Computed values

| Formula | Space group | System | expt. | Functional | Remark | Result |
|---|---|---|---|---|---|---|
| PbSbAsO6 | P312, trigonal | +1% biaxial strain in the (0001) plane | - | PBE | - | strain normal to the (0001) plane -0.919 % |
| Cd4Zn2S3Se3 | P3m1, trigonal | +1.5% shear strain between [11-20] and [0001] | - | PBEsol | - | mean distance to the nearest neighbour 2.481 Å; shortest distance from Cd to its first shell of neighbours 2.509 Å; longest distance from Cd to its first shell of neighbours 2.636 Å |
| CoNi2Si6 | I4/mmm | at 3 GPa | - | PBEsol | - | change in volume -1.644 % |
| InGe | Pm-3m | - | - | MACE-MPA-0 (machine-learned potential) | - | volume 23.0 Å³ per atom |
| BiSb | F-43m | - | - | WC | doubtful: it includes the strain energy of another functional's geometry | formation energy 0.33 eV per atom |
| TaNbO5 | Pm, monoclinic | -0.75% biaxial strain in the (001) plane | - | PBEsol | - | energy relative to the unstrained cell 2.307 meV/atom; mean in-plane stress, positive in tension -3.135 GPa |
| Zr2TaMoC4 | C2/m | -1.5% biaxial strain in the (100) plane | - | PBE | - | volume 11.6 Å³ per atom |
| MnP-type nickel monogermanide | - | - | a = 5.4, b = 3.45, c = 5.85 Å (powder, X-ray diffraction, on the paper's own axes) | PBE | - | lattice constant a 5.401 Å; lattice constant b 3.478 Å; lattice constant c 5.849 Å; density 7.938 g/cm³; mean distance to the nearest neighbour 2.355 Å; shortest distance from Ni to its first shell of neighbours 2.355 Å |
| La3Y3TaNbS14 | P1, triclinic | - | - | MACE-MPA-0 (machine-learned potential) | - | bulk modulus 54 GPa |
| InTe (indium(II) telluride) | Fm-3m, cubic | - | - | r²SCAN | - | density of states within about 0.2 eV of the Fermi level 0.470 states/eV per atom |
| w-boron nitride | P6_3mc, hexagonal | -1.5% biaxial strain in the (0001) plane | BN (hexagonal (h-BN), P63/mmc): smallest direct gap = 6.4 eV (film, 300 K, photocurrent spectroscopy) | GW (G0W0@PBE) | - | computed smallest direct gap 10.33 eV |
| PdNiGe | P3m1, trigonal | +1.6% biaxial strain in the (0001) plane, other dimensions held | - | PBEsol | doubtful: it relaxed to a cell whose proportions differ from the given one's by over 8% | density of states within about 0.2 eV of the Fermi level 0.592 states/eV per atom; energy relative to the unstrained cell 8.920 meV/atom; mean in-plane stress, positive in tension 6.600 GPa |
| MgScSe2I | I-4m2, tetragonal | at 1.5 GPa | - | PBEsol | - | computed band gap 1.72 eV |
| EuIn2Al2 | Imm2, orthorhombic | - | - | PET-OMat-S (machine-learned potential) | - | volume 25.0 Å³ per atom |
| SnSi4C5 | R3m, rhombohedral | +1.5% biaxial strain in the (0001) plane | - | LAK | - | hole mass (harmonic mean over directions) 0.636 m_e; energy relative to the unstrained cell 7.793 meV/atom; mean in-plane stress, positive in tension 7.219 GPa |
| cubic perovskite lead metastannate | Pm-3m, cubic | - | PbSnO3 (Fd-3m): band gap = 2.8 eV (powder, UV-vis diffuse reflectance) | PBE0 | - | computed band gap 3.93 eV |
| Sn2Zn3O5 | Imm2 | - | - | AM05 | - | hole mass (harmonic mean over directions) 0.970 m_e |
| CdCu3O4 | Pm | at 5 GPa | - | PBEsol | - | density of states at the Fermi level 0.581 states/eV per atom |
| Zr2Sn2SSe7 | - | two-dimensional crystal, +2.4% uniaxial strain in its plane, at right angles to a shortest lattice vector | - | PBEsol | - | transverse strain in the plane -0.764 % |
| Ge9Si | R3m, rhombohedral | -2% uniaxial strain along [11-20] | - | MACE-MPA-0 (machine-learned potential) | - | energy relative to the unstrained cell 3.418 meV/atom; uniaxial stress, positive in tension -2.389 GPa |
| RbLiTa2O6 | R3m, rhombohedral | - | - | MACE-MPA-0 (machine-learned potential) | - | shear modulus (Hill average) 25.03 GPa; Young's modulus (Hill average) 70.72 GPa; Poisson's ratio (Hill average) 0.413 |
| anatase titania | I4_1/amd, tetragonal | - | smallest direct gap = 3.5 eV (anatase) | GW (G0W0@PBE) | - | computed smallest direct gap 3.965 eV |
| Na2InCl3 | P-3m1, trigonal | - | - | PET-OMAD-S (machine-learned potential) | - | shear modulus (Hill average) 11.94 GPa; Young's modulus (Hill average) 30.69 GPa; elastic constant C11 35.41 GPa; elastic constant C12 13.02 GPa; elastic constant C13 19.32 GPa; elastic constant C33 44.07 GPa |
| Ca3ZnO4 | Pmm2 | - | - | rigid-ion Morse (force field) | - | volume 15.4 Å³ per atom |
| beta-erbium dihydride | - | - | - | SevenNet-l3i5 (machine-learned potential) | - | lowest optical phonon at the zone centre (negative if imaginary) 813.8 cm⁻¹ |
| zinc blende SiGe | F-43m, cubic | +1.5% biaxial strain in the (001) plane, other dimensions held | Si0.5Ge0.5 (diamond-type random alloy, Fd-3m): highest zone-centre phonon = 490 cm⁻¹ (film, 300 K, Raman scattering) | PBE | without LO-TO splitting | highest zone-center phonon 389 cm⁻¹ |
| VWCO | R3m | - | - | PET-OMAD-S (machine-learned potential) | - | bulk modulus 205 GPa |
| Nb2SnMoS8 | - | two-dimensional crystal, +0.8% uniaxial strain along a shortest lattice vector | - | PBE | - | lattice constant a 6.969 Å; lattice constant b 11.52 Å; mean distance to the nearest neighbour 2.463 Å; height between the outermost atoms 3.181 Å; shortest distance from Mo to its first shell of neighbours 2.421 Å; longest distance from Mo to its first shell of neighbours 2.474 Å |
| In2BSb3 | Imm2, orthorhombic | - | - | PBE+D3 | - | formation energy 0.19 eV per atom |
| Hg2Cd2SeSTe2 | Pmm2 | - | - | Stillinger-Weber (force field) | - | volume 29.9 Å³ per atom |
| SiMoN2F4 | Amm2 | - | - | LDA | - | computed band gap 2.13 eV |
| Ge2SSe3 | C2 | +1.6% uniaxial strain along [001] | - | HSE06@PBE | - | computed smallest direct gap 2.727 eV |